K2Fe3(P2O7)2·2H2O (P21/c): theory against experiment

### Volume
| source | value | notes |
|---|---|---|
| r2SCAN+U | 11.92 Å³/atom | calculated |
| experiment | 11.87 Å³/atom | 173 K, diffraction |